Compound & Symmetry & Case & measured & Functional & Remark & Result \\
\hline
Li$_3$O$_2$H & Ima2, orthorhombic & - & - & rev-vdW-DF2 & - & crystal density 1.78 g/cm^3; energy above the convex hull of competing phases 36 meV/atom \\
ScGa$_5$B$_6$O$_{18}$ & P$\bar{3}$, trigonal & (10$\bar{1}$4) surface plane & - & DFT (r2SCAN) & - & surface formation energy 0.9 J m⁻² \\
delafossite CuAlO2 & R-3m & - & - & DFT (r2SCAN) & - & total magnetic moment per atom 0.0 μB/atom \\
Hf$_2$ScPo$_3$Te$_3$ & P$\bar{3}$1m, trigonal & - & - & r²SCAN+rVV10 & - & E$_f$ -0.9 eV per atom \\
4H-SiC, doped with 10^18.1 cm⁻³ Al, grown at 2000 °C with anion share 1 & - & - & - & VASP (PBEsol with hybrid band edges) & - & log10 of the hole concentration in cm⁻³ 15.95; log10 of the compensating charge concentration in cm⁻³ 14.41; supersaturation expressed as a chemical potential difference -1.48 eV \\
V$_2$BN & Cmcm, orthorhombic & - & - & r²SCAN+rVV10 & - & E$_f$ -1.1 eV per atom \\
SiO2: α-quartz with 1 B, 1 Na and 1 H added, and 1 O removed, in charge state +2, structure c1132b & - & - & - & our DFT code (PBEsol) & - & energy relative to the starting structure -2.41 eV \\
Ac3Th6C7 & P-3m1 & - & - & r²SCAN+rVV10 & - & maximum magnetic moment on an individual atom 0.19 μB; μ_0M_s 0.03 T; magnitude of the spin polarization at the Fermi level 0.0 % \\
GaAs with 5% GaP, doped with 10^17.9 cm⁻³ Ge, grown at 1000 °C with anion share 0 & - & - & - & our DFT code (r²SCAN) & in holes, at the solubility limit & log10 of the doping limit per cubic centimeter 20.40 \\
TiN: the TiN(001) surface with 2 O, 1 W and 3 H added, structure 8e690c & - & - & - & DFT (r2SCAN) & - & energy relative to the starting structure -9.79 eV \\
Zn ZIF with Cl at position 2 and H at 4 and 5 & - & - & - & our DFT code (rVV10) & - & stiffness under uniform strain 7.46 GPa; zero-frequency dielectric constant 2.08; ρ$_{calc}$ 1.06 g/cm^3 \\
SmNi4Sb & Cmmm, #65 & - & - & DFT (PBEsol) & 4f levels left out & theoretical bandgap 0.0 eV \\
BiTlSb$_2$O$_8$ & C2, monoclinic & - & - & r²SCAN+rVV10 & - & E$_f$ -1.4 eV per atom \\
Ru$_3$YB$_2$ & P6/mmm, hexagonal & - & volume 13.13 Å³/atom (diffraction) & DFT (r2SCAN) & - & V/N 13 Å³ per atom \\
ThYH$_4$ & P4/mmm, tetragonal & (201) surface plane & - & r²SCAN+rVV10 & - & surface formation energy 1.4 J m⁻² \\
ThOI2 & R3m & - & - & r²SCAN+rVV10 & - & E$_{exfol}$ 15.5 meV Å⁻² \\